First-principles data

compound  symmetry  case  functional  remark  result  experiment
ordered ZnS₀.₆Se₀.₄  R3m  -1.5% equibiaxial strain in (10-10)  Stillinger-Weber (force field)  -  strain energy per atom 3.932 meV/atom; average in-plane normal stress (+ tensile, − compressive) -2.039 GPa  -
rocksalt ScBi  Fm-3m  -  GGA-PBE  -  elastic stiffness c44 20.52 GPa  -
MgSiNSb  P3m1  -1% strain applied along the [0001] axis  HSE06 hybrid DFT  -  calculated E_gap 0.9 eV  -
ordered Mg₀.₇₅Hg₀.₂₅  P6₃/mmc  -  PW91  doubtful: the k-mesh, or the interpolation on it, may be too coarse  electronic density of states at the Fermi level N(E_F) 0.370 states/eV per atom  -
ordered AlP₀.₅Sb₀.₅  P3m1  constrained to the Al₂PAs lattice  GGA-PBEsol  -  mean distance to the closest neighbouring atom 2.366 Å; average Sb-site bond length (4 nearest neighbors) 2.505 Å  -
Sc₂CoNbO₆  C2/m  -  GGA-PBE  doubtful: the gap is so narrow that the bands may be crossed or inverted  calculated E_gap 0.1 eV  -
SnS₂  Fd-3m  -  DFT-LDA  doubtful: it includes the strain energy of another functional's geometry  E_form -0.5 eV atom⁻¹  SnS2 (P-3m1): formation enthalpy = -167 kJ/mol (298 K)
RbO4I  I41/a  -  HSE06@PBE  -  calculated E_gap 4.6 eV  -
LiSbS₂  Pmmm  at 4 GPa  GGA-PBEsol  -  density of states within about 0.2 eV of the Fermi energy 0.347 states/eV per atom; mean Fermi velocity ⟨v_F⟩ 5.415 10⁵ m/s  -
SnZnS₂  R3m  -  rev-vdW-DF2  -  a 3.833 Å; lattice parameter c 23.25 Å; mass density 4.180 g/cm³; mean distance to the closest neighbouring atom 2.439 Å; shortest S–neighbor distance in the first coordination shell 2.261 Å; longest S–neighbour distance in the first coordination sphere 2.617 Å  -
Mo2Fe2NiSi4  P3m1  -  MACE-MPA-0 (machine-learned potential)  without LO-TO splitting  highest optical phonon frequency at Γ 274 cm^-1  -
Ti₄VC₅  R-3m  -  PET-OMat-S (machine-learned potential)  -  minimum optical phonon frequency ω_min at the Γ point (imaginary modes negative) 135.7 cm^-1  -
ordered Ge₀.₇₅Si₀.₂₅  P-6m2  -1.5% strain applied along the [0001] axis  r2SCAN meta-GGA  -  mean transverse strain ε_trans 0.199 %  -
MgLuIn3Al3  P-4m2  -  PET-OMat-S (machine-learned potential)  -  shear modulus (VRH average) 19.81 GPa; polycrystalline Young's modulus (Hill) 53.15 GPa; elastic stiffness c11 92.56 GPa; elastic stiffness c12 31.98 GPa; elastic stiffness c13 43.02 GPa; elastic stiffness c33 83.13 GPa  -
TiO₂(B)  -  -  GLLB-SC  -  calculated min. direct gap 5.222 eV  TiO2 (anatase, I41/amd): smallest direct gap = 3.5 eV
ordered AlP₀.₄As₀.₆  R3m  -  r2SCAN meta-GGA  -  minimum optical phonon frequency ω_min at the Γ point (imaginary modes negative) 60.56 cm^-1  -
SnSi4C5  I-4m2  -  GGA-PBE  without LO-TO splitting  highest optical phonon frequency at Γ 862 cm^-1  -
Sn₂GeN₄  P2₁/m  -  GGA-PBEsol  -  polycrystalline transverse sound velocity 2.677 km s⁻¹; Debye temperature Θ_D from the average sound velocity 362.7 K  -
ordered MoSe₁.₅Te₀.₅  Imm2  -  HSE03  -  calculated min. direct gap 1.091 eV  MoSe1.5Te0.5 (alloy, P63/mmc): optical gap = 1.42 eV (1 layer, photoluminescence peak)
CsKTeCl6  F-43m  +1.5% biaxial strain in the (111) plane  GGA-PBE  -  a 10.63 Å; mass density 2.834 g/cm³; mean distance to the closest neighbouring atom 2.815 Å; shortest Cs–neighbor distance in the first coordination shell 3.724 Å; longest Cs–neighbour distance in the first coordination sphere 3.791 Å; ε_⊥ (normal to the (111) plane) -1.062 %  -
GaSe  -  freestanding sheet  HSE06@PBE  -  conduction band minimum below the vacuum level 3.5 eV  -
NaLi7O4  Cm  -  rev-vdW-DF2  -  calculated min. direct gap 4.330 eV  -
MgZn₂O₃  P3m1  +1.5% equibiaxial strain in (0001)  GGA-PBE  -  a 3.320 Å; lattice parameter c 7.891 Å; mass density 4.477 g/cm³; mean distance to the closest neighbouring atom 2.004 Å; shortest O–neighbor distance in the first coordination shell 1.998 Å; longest O–neighbour distance in the first coordination sphere 2.024 Å  -
Ba₃SrTa₂O₉  P-3m1  -1% equibiaxial strain in (11-20)  HSE06@PBE  -  calculated min. direct gap 5.302 eV  -
NbTaW₂Mo₄  R-3m  -  GGA-PBEsol  -  density of states within about 0.2 eV of the Fermi energy 0.452 states/eV per atom  -
Cd₄Hg₄Te₇Se  P3m1  +0.8% equibiaxial strain in (10-10)  GGA-PBEsol  -  lattice parameter c 7.536 Å; mass density 6.802 g/cm³; mean distance to the closest neighbouring atom 2.770 Å; shortest Se–neighbor distance in the first coordination shell 2.676 Å; longest Se–neighbour distance in the first coordination sphere 2.694 Å; ε_⊥ (normal to the (10-10) plane) -0.887 %  -
Na₃LiNb₄O₁₂  C2  +1.5% equibiaxial strain in (001)  r2SCAN meta-GGA  -  a 5.638 Å; lattice parameter b 9.155 Å; lattice parameter c 10.72 Å; mass density 3.840 g/cm³; mean distance to the closest neighbouring atom 1.978 Å; shortest O–neighbor distance in the first coordination shell 1.874 Å  -
Hf2SnSiO8  I-4m2  +1.5% biaxial strain in the (001) plane  GGA-PBE  -  a 6.848 Å; lattice parameter c 6.358 Å; mass density 7.037 g/cm³; mean distance to the closest neighbouring atom 1.860 Å; shortest Si–neighbor distance in the first coordination shell 1.662 Å; longest Si–neighbour distance in the first coordination sphere 1.662 Å  -
ordered Ge₀.₅Si₀.₅O₂  P2₁  at 12 GPa  GGA-PBEsol  -  a 4.495 Å; lattice parameter b 4.477 Å; lattice parameter c 6.381 Å; mass density 4.261 g/cm³; mean distance to the closest neighbouring atom 1.660 Å; shortest Si–neighbor distance in the first coordination shell 1.615 Å  -
PbCdSe2  Cm  -  GGA-PBEsol  -  calculated min. direct gap 1.261 eV  -
Cs₂AgYCl₆  Fm-3m  -2% equibiaxial strain in (001)  DFT-LDA  -  calculated min. direct gap 3.742 eV  -
Sr₃ZrHfTiO₉  Amm2  -  DFT-LDA  -  volume 13 A^3/atom  -